Simulation summary

Q: What does DFT-PBEsol give for tetragonal Mo2AgLaO8 in No. 82 (remark: without LO-TO splitting)?
A: The highest optical phonon frequency at Γ is 874 1/cm.

Task: estimate the PET-OMat-S (machine-learned potential) result for NaBaAs in P4/nmm (remark: without LO-TO splitting).
Answer: highest optical phonon frequency at Γ 185 1/cm

Task: estimate the DFT-r2SCAN result for Na2AsPS4 in P1 (+1% uniaxial strain along [001]) (remark: without LO-TO splitting).
Answer: highest optical phonon frequency at Γ 510 1/cm

Task: estimate the DFT-r2SCAN result for chalcopyrite ZnGeSb2 in No. 122 (-3% biaxial strain parallel to (001)) (remark: without LO-TO splitting).
Answer: highest optical phonon frequency at Γ 234 1/cm

Task: estimate the DFT-HSE06 result for Cs2MoOBr5 in I4mm (+3% biaxial strain in the (001) plane, other dimensions held) (remark: without LO-TO splitting).
Answer: highest optical phonon frequency at Γ 1025 1/cm

Q: What does PET-OMat-S (machine-learned potential) give for tetragonal Pb2HfSiO8 in No. 119 (remark: without LO-TO splitting)?
A: The highest optical phonon frequency at Γ is 897 1/cm.

Task: estimate the vdW-DF2 result for rhombohedral AuNa2F in No. 166 (remark: doubtful: it relaxed to a cell whose proportions differ from the given one's by over 8%; without LO-TO splitting).
Answer: highest optical phonon frequency at Γ 253 1/cm

Task: estimate the PET-MAD-S 1.6 (machine-learned potential) result for cubic InIrFeHf in No. 216 (+2.4% biaxial strain parallel to (110)) (remark: without LO-TO splitting).
Answer: highest optical phonon frequency at Γ 218 1/cm

Q: What does PET-OMat-S+D3(BJ) (machine-learned potential) give for orthorhombic CuSiO3 in No. 51 (uniaxial [010] strain of -1.5%) (remark: not the ground state; without LO-TO splitting)?
A: The highest optical phonon frequency at Γ is 956 1/cm.

Q: What does r²SCAN+D3(BJ) give for orthorhombic Be4SO3 in No. 38 (-1% biaxial strain parallel to (001)) (remark: without LO-TO splitting)?
A: The highest optical phonon frequency at Γ is 933 1/cm.

Q: What does DFT-PBEsol give for tetragonal NiCoBaP2 in No. 119 (remark: without LO-TO splitting)?
A: The highest optical phonon frequency at Γ is 362 1/cm.

Q: What does rVV10 give for trigonal Sn3GeS2Se6 in No. 156 (uniaxial [1-100] strain of +1.2%) (remark: without LO-TO splitting)?
A: The highest optical phonon frequency at Γ is 291 1/cm.

Q: What does r²SCAN+D3(BJ) give for tetragonal SnPd5Se2 in No. 139 (+1.5% biaxial strain parallel to (001)) (remark: without LO-TO splitting)?
A: The highest optical phonon frequency at Γ is 219 1/cm.

Task: estimate the EAM (force field) result for W5Mo3 in P-4m2 (remark: without LO-TO splitting).
Answer: highest optical phonon frequency at Γ 315 1/cm

In experiments on Ge (diamond, Fd-3m), the highest zone-centre phonon is 300.6 cm⁻¹ (Raman).
Task: estimate the DFT-PBEsol result for orthorhombic Ge in No. 55 (remark: without LO-TO splitting).
Answer: highest optical phonon frequency at Γ 299 1/cm

Task: estimate the MACE-MPA-0 (machine-learned potential) result for rhombohedral Cu3Au2 in No. 166 (remark: without LO-TO splitting).
Answer: highest optical phonon frequency at Γ 271 1/cm

Experiment gives CdTe (F-43m) a highest zone-centre phonon of 141 cm⁻¹ (Raman scattering).
Q: What does DFT-r2SCAN give for wurtzite CdTe (remark: without LO-TO splitting)?
A: The highest optical phonon frequency at Γ is 142 1/cm.

Task: estimate the DFT-r2SCAN result for Ca2HfZrSb4 in P2/m (remark: without LO-TO splitting).
Answer: highest optical phonon frequency at Γ 201 1/cm

Q: What does HSE06+D3 give for trigonal Bi4As2Se3 in No. 164 (remark: without LO-TO splitting)?
A: The highest optical phonon frequency at Γ is 184 1/cm.

Task: estimate the PET-MAD-S 1.6+D3(BJ) (machine-learned potential) result for rhombohedral ordered Sc0.5In0.5N in No. 160 (remark: without LO-TO splitting).
Answer: highest optical phonon frequency at Γ 585 1/cm

Task: estimate the MACE-MPA-0 (machine-learned potential) result for tetragonal ZrSc4Mg in No. 123 (remark: without LO-TO splitting).
Answer: highest optical phonon frequency at Γ 208 1/cm

Q: What does DFT-r2SCAN give for rhombohedral WTa4 in No. 166 (-4.5% strain along the [11-20] axis, no transverse cell relaxation) (remark: without LO-TO splitting)?
A: The highest optical phonon frequency at Γ is 192 1/cm.

Q: What does PET-OMat-S (machine-learned potential) give for Ag2Rh5 in I4/mmm (+3% uniaxial strain along [001]) (remark: without LO-TO splitting)?
A: The highest optical phonon frequency at Γ is 213 1/cm.

Task: estimate the DFT-PBEsol result for rhombohedral RhKTe2 in No. 166 (remark: without LO-TO splitting).
Answer: highest optical phonon frequency at Γ 202 1/cm

Q: What does PET-OMat-S (machine-learned potential) give for tetragonal Nb4N3 (remark: without LO-TO splitting)?
A: The highest optical phonon frequency at Γ is 567 1/cm.

Q: What does DFT-HSE06 give for hexagonal CuGdO2 in No. 194 (remark: without LO-TO splitting)?
A: The highest optical phonon frequency at Γ is 722 1/cm.

Q: What does DFT-r2SCAN give for monoclinic Cd3InZn in No. 8 (in the ZnInGa3 lattice) (remark: without LO-TO splitting)?
A: The highest optical phonon frequency at Γ is 284 1/cm.

Task: estimate the PET-OMat-S (machine-learned potential) result for SrPdAl3 in I4mm (+3.38% shear strain between [001] and [110]) (remark: without LO-TO splitting).
Answer: highest optical phonon frequency at Γ 292 1/cm

Task: estimate the DFT-r2SCAN result for tetragonal V2LuYSe8 in No. 82 (remark: without LO-TO splitting).
Answer: highest optical phonon frequency at Γ 348 1/cm

Task: estimate the PET-OMAD-S (machine-learned potential) result for rhombohedral Al4CuIr2 in No. 166 (+2.25% [1-100]/[11-20] shear strain) (remark: without LO-TO splitting).
Answer: highest optical phonon frequency at Γ 365 1/cm

Q: What does DFT-r2SCAN give for trigonal PuCs2Cl6 in No. 164 (remark: doubtful; without LO-TO splitting)?
A: The highest optical phonon frequency at Γ is 316 1/cm.

Task: estimate the PET-OMAD-S (machine-learned potential) result for rhombohedral CuNi2PdSc4 in No. 166 (+1.5% [0001]/[1-100] shear strain) (remark: without LO-TO splitting).
Answer: highest optical phonon frequency at Γ 262 1/cm